Calculated properties

Task: estimate the MACE-MPA-0 (machine-learned potential) result for InGa5P3As3 (Pm).
Answer: VRH shear modulus G 36.04 GPa and E_VRH 92.40 GPa

Q: What does MACE-MPA-0 (machine-learned potential) give for CuAu-ordered In0.5Ga0.5Sb?
A: The VRH shear modulus G is 21.03 GPa, the E_VRH is 54.60 GPa, the total energy with respect to the P3m1 structure is -2.03 meV atom⁻¹, the Poisson's ratio from the Hill-averaged bulk and shear moduli is 0.298, the Vickers hardness H_V from an empirical formula is 3.176 GPa and the longitudinal sound velocity v_l (polycrystalline) is 3.678 km/s.

Task: estimate the GFN1-xTB (tight binding) result for ordered W0.5Mo0.5SSe (P3m1) (remark: doubtful: it relaxed to a cell whose proportions differ from the given one's by over 8%).
Answer: VRH shear modulus G 31.39 GPa, E_VRH 79.23 GPa, elastic stiffness c11 165.9 GPa, elastic stiffness c12 30.70 GPa and elastic stiffness c13 11.17 GPa

Experiment gives unstrained BaTiO3 (cubic, Pm-3m) a Young's modulus of 120 GPa (ceramic, above Tc), a C11 of 214 GPa, a C12 of 140 GPa and a C44 of 108 GPa (single crystal, paraelectric phase). Experiment gives unstrained BaTiO3 (tetragonal, P4mm) a shear modulus of 67 GPa (polycrystal, 293 K, isotropic average from single-crystal data).
Task: estimate the r2SCAN meta-GGA result for BaTiO3 (Pm-3m) (on the lattice of BaTaO3).
Answer: VRH shear modulus G 95.23 GPa, E_VRH 229.3 GPa, elastic stiffness c11 223.4 GPa, elastic stiffness c12 81.68 GPa and elastic stiffness c44 116.0 GPa

Task: estimate the PET-MAD-S 1.6 (machine-learned potential) result for In4Al2P5Sb (Cm).
Answer: VRH shear modulus G 31.36 GPa, E_VRH 80.82 GPa, Poisson's ratio from the Hill-averaged bulk and shear moduli 0.288, Vickers hardness H_V from an empirical formula 4.736 GPa, longitudinal sound velocity v_l (polycrystalline) 4.935 km/s and speed of sound (shear waves, polycrystal) 2.691 km/s

Q: What does PET-OMat-S+D3(BJ) (machine-learned potential) give for HfSnSSe3 (P3m1)?
A: The VRH shear modulus G is 24.92 GPa, the E_VRH is 61.64 GPa, the elastic stiffness c11 is 121.3 GPa, the elastic stiffness c12 is 31.90 GPa, the elastic stiffness c13 is 12.81 GPa and the elastic stiffness c33 is 43.38 GPa.

In the lab, InAs (F-43m) shows a shear modulus of 28 GPa, a Young's modulus of 74 GPa, a C11 of 83.29 GPa (single crystal, 293 K), a C12 of 45.26 GPa (zincblende, 298 K, n-type, ultrasound), a C44 of 39.59 GPa and a Poisson's ratio of 0.3.
Task: estimate the DFT (PBE) result for zinc-blende InAs (F-43m).
Answer: VRH shear modulus G 25.24 GPa, E_VRH 64.51 GPa, elastic stiffness c11 70.44 GPa, elastic stiffness c12 37.33 GPa, elastic stiffness c44 33.49 GPa and Poisson's ratio from the Hill-averaged bulk and shear moduli 0.278

Q: What does DFT (PBEsol) give for ordered Si0.5Sn0.5 (Pmma)?
A: The VRH shear modulus G is 33.26 GPa, the E_VRH is 84.27 GPa, the Poisson's ratio from the Hill-averaged bulk and shear moduli is 0.267, the Vickers hardness H_V from an empirical formula is 5.022 GPa, the longitudinal sound velocity v_l (polycrystalline) is 4.785 km/s and the speed of sound (shear waves, polycrystal) is 2.698 km/s.

Task: estimate the PET-MAD-S 1.6 (machine-learned potential) result for TaNb2C3 (Immm).
Answer: VRH shear modulus G 123.8 GPa, E_VRH 315.0 GPa, Poisson's ratio from the Hill-averaged bulk and shear moduli 0.272, longitudinal sound velocity v_l (polycrystalline) 6.322 km/s, speed of sound (shear waves, polycrystal) 3.538 km/s and Debye temperature derived from elastic moduli 523.0 K

Q: What does SevenNet-0 (machine-learned potential) give for Ti4CrFe2Ir (R3m)?
A: The VRH shear modulus G is 35.55 GPa, the E_VRH is 100.9 GPa, the elastic stiffness c11 is 267.6 GPa, the elastic stiffness c12 is 193.7 GPa, the elastic stiffness c13 is 187.3 GPa and the elastic stiffness c33 is 222.8 GPa.

Task: estimate the PET-OMat-S (machine-learned potential) result for MgLuIn3Zn3 (P-4m2).
Answer: VRH shear modulus G 16.84 GPa, E_VRH 45.35 GPa, elastic stiffness c11 69.04 GPa, elastic stiffness c12 42.51 GPa, elastic stiffness c13 36.06 GPa and elastic stiffness c33 75.67 GPa

Task: estimate the PET-OMat-S (machine-learned potential) result for MnFePt6 (Fm-3m).
Answer: VRH shear modulus G 76.26 GPa, E_VRH 203.5 GPa, elastic stiffness c11 271.4 GPa, elastic stiffness c12 170.6 GPa and elastic stiffness c44 100.7 GPa

Task: estimate the PBE+D3(BJ) result for BiSbTe3 (P21/m).
Answer: VRH shear modulus G 23.71 GPa, E_VRH 58.56 GPa and Poisson's ratio from the Hill-averaged bulk and shear moduli 0.235

Q: What does r2SCAN meta-GGA give for ZnGeO3 ilmenite?
A: The VRH shear modulus G is 62.50 GPa, the E_VRH is 169.4 GPa, the elastic stiffness c11 is 381.4 GPa, the elastic stiffness c12 is 169.0 GPa and the elastic stiffness c13 is 103.6 GPa.

Task: estimate the MACE-MPA-0 (machine-learned potential) result for Zr5Bi3Sb (P63/mcm).
Answer: VRH shear modulus G 48.12 GPa, E_VRH 124.3 GPa, elastic stiffness c11 172.4 GPa, elastic stiffness c12 73.40 GPa, elastic stiffness c13 60.12 GPa and elastic stiffness c33 161.5 GPa

Task: estimate the SevenNet-0 (machine-learned potential) result for kappa-Co3AlC (Pm-3m) (on the lattice of Co3ZnC).
Answer: VRH shear modulus G 77.44 GPa, E_VRH 207.0 GPa, elastic stiffness c11 335.2 GPa, elastic stiffness c12 148.5 GPa, elastic stiffness c44 68.33 GPa and Poisson's ratio from the Hill-averaged bulk and shear moduli 0.336

Task: estimate the SevenNet-0 (machine-learned potential) result for MnPtPdNi5 (Pmmm).
Answer: VRH shear modulus G 58.48 GPa, E_VRH 157.7 GPa, Poisson's ratio from the Hill-averaged bulk and shear moduli 0.348, longitudinal sound velocity v_l (polycrystalline) 4.792 km/s, speed of sound (shear waves, polycrystal) 2.311 km/s and Debye temperature derived from elastic moduli 334.9 K

Task: estimate the PET-MAD-S 1.6 (machine-learned potential) result for CdHgZnTe3 (P3m1).
Answer: VRH shear modulus G 16.25 GPa, E_VRH 43.08 GPa, elastic stiffness c11 65.38 GPa, elastic stiffness c12 29.39 GPa, elastic stiffness c13 26.28 GPa and elastic stiffness c33 74.89 GPa

Task: estimate the EAM (force field) result for NiPd3 (Pm-3m).
Answer: VRH shear modulus G 53.17 GPa, E_VRH 145.4 GPa, elastic stiffness c11 223.1 GPa, elastic stiffness c12 162.9 GPa, elastic stiffness c44 77.83 GPa and Poisson's ratio from the Hill-averaged bulk and shear moduli 0.368

Task: estimate the PBE+D3 result for ordered In0.4Ga0.6P0.2As0.8 (R3m).
Answer: VRH shear modulus G 33.78 GPa, E_VRH 85.38 GPa, elastic stiffness c11 110.7 GPa, elastic stiffness c12 38.06 GPa, elastic stiffness c13 30.90 GPa and elastic stiffness c33 121.0 GPa

Task: estimate the MACE-MPA-0 (machine-learned potential) result for Ga3PBiSb (Cm).
Answer: VRH shear modulus G 24.86 GPa and E_VRH 64.20 GPa

Q: What does Tersoff (force field) give for SiGe (Imm2)?
A: The VRH shear modulus G is 55.61 GPa, the E_VRH is 137.3 GPa, the Poisson's ratio from the Hill-averaged bulk and shear moduli is 0.235, the Vickers hardness H_V from an empirical formula is 8.397 GPa, the longitudinal sound velocity v_l (polycrystalline) is 6.388 km/s and the speed of sound (shear waves, polycrystal) is 3.761 km/s.

Task: estimate the PET-OMat-S (machine-learned potential) result for Cr3P (I-42m).
Answer: VRH shear modulus G 98.00 GPa, E_VRH 256.2 GPa, elastic stiffness c11 319.1 GPa, elastic stiffness c12 204.3 GPa, elastic stiffness c13 144.3 GPa and elastic stiffness c33 367.9 GPa

Task: estimate the PET-MAD-S 1.6 (machine-learned potential) result for Al3NPAs (P3m1).
Answer: VRH shear modulus G 46.00 GPa, E_VRH 118.8 GPa, elastic stiffness c11 143.8 GPa, elastic stiffness c12 63.32 GPa, elastic stiffness c13 57.06 GPa and elastic stiffness c33 222.2 GPa

Q: What does SevenNet-l3i5 (machine-learned potential) give for ordered In0.5Ga0.25Al0.25Sb (R3m)?
A: The VRH shear modulus G is 14.59 GPa, the E_VRH is 38.49 GPa, the elastic stiffness c11 is 58.50 GPa, the elastic stiffness c12 is 26.73 GPa, the elastic stiffness c13 is 22.43 GPa and the elastic stiffness c33 is 58.68 GPa.

Q: What does rigid-ion Morse (force field) give for BaSrZrTiO6 (P42/mmc)?
A: The VRH shear modulus G is 89.13 GPa, the E_VRH is 227.8 GPa, the frequency of the highest optical mode at Γ in the computed cell is 891.5 cm^-1, the energy difference ΔE with respect to the F-43m ordered configuration is -2.132 meV atom⁻¹, the Poisson's ratio from the Hill-averaged bulk and shear moduli is 0.278 and the longitudinal sound velocity v_l (polycrystalline) is 7.138 km/s.

Task: estimate the GFN1-xTB (tight binding) result for ZnIn6SiN8 (Pm).
Answer: VRH shear modulus G 28.69 GPa, E_VRH 75.82 GPa, Poisson's ratio from the Hill-averaged bulk and shear moduli 0.322, longitudinal sound velocity v_l (polycrystalline) 4.391 km/s, speed of sound (shear waves, polycrystal) 2.252 km/s and Debye temperature derived from elastic moduli 295.5 K

Q: What does SevenNet-l3i5 (machine-learned potential) give for B2 AlRh?
A: The VRH shear modulus G is 48.40 GPa, the E_VRH is 134.3 GPa, the Poisson's ratio from the Hill-averaged bulk and shear moduli is 0.388, the longitudinal sound velocity v_l (polycrystalline) is 5.766 km/s, the speed of sound (shear waves, polycrystal) is 2.469 km/s and the Debye temperature derived from elastic moduli is 348.1 K.

Experimentally, BP (F-43m) has a shear modulus of 136 GPa, a Young's modulus of 324 GPa, a C11 of 315 GPa (293 K), a C12 of 83 GPa (single crystal, picosecond interferometry at room temperature), a C44 of 160 GPa (zincblende, 298 K, Brillouin scattering) and a Poisson's ratio of 0.19.
Q: What does PET-OMAD-S (machine-learned potential) give for zinc-blende BP (F-43m)?
A: The VRH shear modulus G is 133.7 GPa, the E_VRH is 313.4 GPa, the elastic stiffness c11 is 300.2 GPa, the elastic stiffness c12 is 89.27 GPa, the elastic stiffness c44 is 156.6 GPa and the Poisson's ratio from the Hill-averaged bulk and shear moduli is 0.173.

Experimentally, Ge (Fd-3m) has a shear modulus of 54.5 GPa (isotropic aggregate from single-crystal elastic data), a Young's modulus of 131.6 GPa (isotropic aggregate from single-crystal elastic constants), a C11 of 128.8 GPa (300 K), a C12 of 48 GPa (diamond) and a C44 of 67 GPa (single crystal, 293 K, ultrasonic).
Task: estimate the r2SCAN meta-GGA result for diamond-cubic Ge.
Answer: VRH shear modulus G 55.13 GPa, E_VRH 132.2 GPa, elastic stiffness c11 127.7 GPa, elastic stiffness c12 45.97 GPa and elastic stiffness c44 67.37 GPa

Task: estimate the SevenNet-0 (machine-learned potential) result for ScBi2AlO6 (R3).
Answer: VRH shear modulus G 50.45 GPa, E_VRH 130.0 GPa, elastic stiffness c11 206.6 GPa, elastic stiffness c12 98.60 GPa, elastic stiffness c13 46.07 GPa and elastic stiffness c33 153.1 GPa

Q: What does SevenNet-0 (machine-learned potential) give for Al6P5As (R3)?
A: The VRH shear modulus G is 33.46 GPa, the E_VRH is 88.82 GPa, the elastic stiffness c11 is 132.3 GPa, the elastic stiffness c12 is 67.27 GPa, the elastic stiffness c13 is 56.56 GPa and the elastic stiffness c33 is 146.0 GPa.